Calculated properties

Hf5Te4 [I4/m] / r2SCAN meta-GGA / atomic volume: 24.2 Å^3/atom
SrAlSiH [P3m1] / r2SCAN meta-GGA / magnetization M: 0.00 μ_B/atom
PdCsPSe4 [I4/mcm] / HSE06 hybrid DFT / calculated direct gap E_g^dir: 2.44 eV
SrHf4P6O24 [R-3] / r2SCAN meta-GGA / D_calc: 4.48 g/cm^3 / formation energy ΔE_cp relative to the most competing phases: -19 meV atom⁻¹ / cohesive energy: 6.37 eV atom⁻¹
Zr2S [Pnnm] / r2SCAN+rVV10, from the optical spectrum / ω_p,intra: 2.00 eV
Li3SiO3F [Cmc21] / DD-r2SCANH / calculated VBM–CBM gap: 10.07 eV
NaAg3O2 [Ibam], temperature: 300 / Boltzmann equation in PET-MAD, on a structure that the potential relaxed and DFT didn't / proportion of lattice thermal conductivity due to interband phonon tunnelling at room temperature (Boltzmann transport, machine-learned interatomic potential): 7 % / τ_4ph⁻¹/τ_tot⁻¹ for heat-carrying phonons at room temperature (machine-learned potential, Boltzmann equation): 22 % / phonon mean free path at 50% cumulative lattice thermal conductivity at room temperature (BTE, machine-learning potential): 10.9 nm
CsAl2S3Br [C2] / r2SCAN+rVV10 / magnetization M: 0.00 μ_B/atom
rhombohedral GeSe / rev-vdW-DF2 / atomic volume: 23.1 Å^3/atom; vs experiment: GeSe (Pnma): volume = 22.57 Å³/atom (diffraction)
Ni2TlS3 [R-3m] / r2SCAN meta-GGA / heat of formation: -0.49 eV atom⁻¹
L12 Zn3Nb / r2SCAN, for the best-conducting or the mean polarisation / lowest plasmon excitation energy (polarization-averaged or polarized along the best-conducting direction): 15.06 eV
BiSrO2Br [Cmcm], temperature: 300, mass of: Br, mass: 35.5 / Boltzmann equation in r2SCAN, with Br's mass set to 35.5 / relative coherence contribution to the lattice thermal conductivity at room temperature (BTE, r2SCAN, one element's mass changed): 4 % / r2SCAN BTE 4ph share of heat-carrying phonon scattering at room temperature with mass substitution on one element: 10 % / phonon mean free path at 50% cumulative lattice thermal conductivity at room temperature (BTE, r2SCAN, one element's mass changed): 19.9 nm
WAg2S4 [I-42m] / r2SCAN+rVV10 / magnetization M: 0.00 μ_B/atom
PtPoI [P42/mmc] / r2SCAN+rVV10 / D_calc: 9.53 g/cm^3 / formation energy ΔE_cp relative to the most competing phases: -16 meV atom⁻¹ / cohesive energy: 3.62 eV atom⁻¹ / electronic DOS g(E_F): 0.29 per eV per atom
ZrTl4S4 [P-1] / HSE06 hybrid DFT / calculated VBM–CBM gap: 2.08 eV
GaSeBr [P3m1] / HSE06 hybrid DFT / calculated direct gap E_g^dir: 2.61 eV
Nb3SbS6 [P63/mcm] / r2SCAN meta-GGA / atomic volume: 20.3 Å^3/atom
ZnLiPS4 [I-4] / optB86b-vdW / D_calc: 2.62 g/cm^3 / formation energy ΔE_cp relative to the most competing phases: 3 meV atom⁻¹
LaPS [Pnma] / r2SCAN+rVV10 / D_calc: 4.93 g/cm^3 / cohesive energy: 5.48 eV atom⁻¹ / electronic DOS g(E_F): 0.005 per eV per atom
TiPbS3 [Pnma] / r2SCAN, of the electrons alone, at long wavelengths / n: 3.367 / refractive index anisotropy (Δn): 0.557
Li3InP2 [I-42d], start: r²SCAN / G0W0@r2SCAN / smallest direct energy gap from single-shot GW with r²SCAN orbitals and eigenvalues: 2.41 eV / G₀W₀/r²SCAN gap difference E_g(direct) − E_g(fundamental): 0.00 eV; vs experiment: Li3InP2 (I41/acd): band gap = 1.99 eV (powder, UV-Vis reflectance)
Pt3SmB [P4mm] / r2SCAN meta-GGA (remark: 4f moments left out) / magnetization M: 0.00 μ_B/atom
Ga3Mn2Th [P6/mmm] / r2SCAN meta-GGA / current spin polarization: 15 % / ħω_p (minimum over directions): 4.07 eV / largest plasma energy ħω_p along any direction: 4.61 eV / resistivity–mean free path product: 13.9 10⁻¹⁶ Ω m² / (ρλ)_min (best transport axis): 13.3 10⁻¹⁶ Ω m² / ρλ along the worst axis: 15.1 10⁻¹⁶ Ω m²
GaNH3F3 [Aem2] / HSE06 hybrid DFT / calculated VBM–CBM gap: 7.68 eV
SrTeO3 [P1] / an optimally tuned hybrid with spin-orbit coupling / calculated VBM–CBM gap: 5.91 eV
PtCs2 [P63/mmc] / r2SCAN meta-GGA / heat of formation: -0.08 eV atom⁻¹
MnLiSb [P4/nmm] / r2SCAN+rVV10 / magnetization M: 0.00 μ_B/atom
RaAc2Sn3O10 [P4/mmm] / HSE06 hybrid DFT / magnetization M: 0.00 μ_B/atom
Bi2Ba2LiNa [P-6m2] / r2SCAN+rVV10 / D_calc: 5.77 g/cm^3 / cohesive energy: 3.02 eV atom⁻¹
CuHfSiAs [P4/nmm] / r2SCAN+rVV10 / largest plasma energy ħω_p along any direction: 4.15 eV / plasma frequency spread Δω_p (max − min): 2.14 eV
Sn2RhCa [Cmcm] / isotropic Eliashberg theory in PBEsol / superconducting critical temperature T_c from the isotropic Eliashberg equations: 0.0 K
Sc2SeS2 [Immm], temperature: 300 / Boltzmann equation in PET-OMAD (on a structure that the potential relaxed and DFT didn't) / phonon mean free path at 50% cumulative lattice thermal conductivity at room temperature (BTE, machine-learning potential): 28.4 nm